Calculated properties

Formula & Symmetry & Case & observed & Functional & Remark & Result \\
\hline
W & Im-3m & - & - & SCAN+rVV10 & - & density of states N(E) averaged over approximately E_F ± 0.2 eV 0.422 states/eV per atom; avg. Fermi velocity v_F 8.743 10⁵ m/s \\
CuNa₂SbS₄ & No. 38 & (001) in-plane biaxial strain of -1.5% & - & DFT (PBEsol) & - & mean in-plane stress (negative in compression) -0.541 GPa \\
Al₄In₂N₃Sb₃ & No. 156 & - & - & WC & doubtful: it includes the strain energy of another functional's geometry & formation enthalpy -0.3 eV/atom \\
LuZn2SbO6 & R3 & - & - & DFT (PBEsol) & - & bulk modulus 165 GPa \\
sodium zinc tin selenide (Na₂ZnSnSe₄) & No. 121 & under 1 GPa pressure & - & DD-RSH-CAM & - & calculated bandgap energy 2.7 eV \\
BeCu2GeSe4 & Ama2 & - & - & DFT (PBEsol) & - & density of states N(E) averaged over approximately E_F ± 0.4 eV 0.361 states/eV per atom \\
KPH & No. 1 & +3% [100] uniaxial strain & - & PBEsol+D3(BJ) & - & calculated bandgap energy 1.9 eV \\
iridium nickel silicide (IrNiSi₄) & No. 166 & -0.8% [0001] uniaxial strain & - & WC & - & density of states N(E) averaged over approximately E_F ± 0.2 eV 0.228 states/eV per atom \\
Ac2HfN2S2 & I4/mmm & - & - & HSE06 hybrid DFT & - & calculated E_g (direct) 2.047 eV; harmonic mean of the directional hole effective masses 0.376 m₀ \\
ZrCoSi & Pnma & +1.5% biaxial strain in the (100) plane & - & DFT (PBEsol) & - & volume 15 Å3/atom \\
SnMoS4 & Cm & - & - & optB86b-vdW & - & volume 20 Å3/atom \\
Sn4GeSi3 & P3m1 & - & - & r2SCAN meta-GGA & - & volume 27 Å3/atom \\
Pb4H6Cl10Si4 & P-1 & at 4.5 GPa & - & HSE06+D3 & - & ρ_calc 4.497 g/cc; avg. NN distance r_NN 1.917 Å; minimum first-shell distance around Pb 1.738 Å; d_max from Pb to its first coordination shell 1.752 Å; relative volume change -28.02 % \\
Au-Mn compound Au₆Mn₅ & No. 71 & under 16 GPa pressure & - & PBEsol+DMFT & - & largest paramagnetic-state d-shell local moment at long times 3.617 μB; largest equal-time local magnetic moment of any d shell 3.742 μB \\
MoGe2 & P6222 & +0.75% biaxial strain in the (0001) plane & unstrained MoGe2 (Pnma): volume 15.65 Å³/atom (diffraction) & DFT (PBEsol) & - & volume 15 Å3/atom \\
HfZr2Se6 & P-31m & P-31m order with 33% unlike pairs & - & HSE06+D3 & - & ρ_calc 5.968 g/cc; avg. NN distance r_NN 2.673 Å; cell parameter a 6.514 Å; c-axis lattice parameter 12.64 Å \\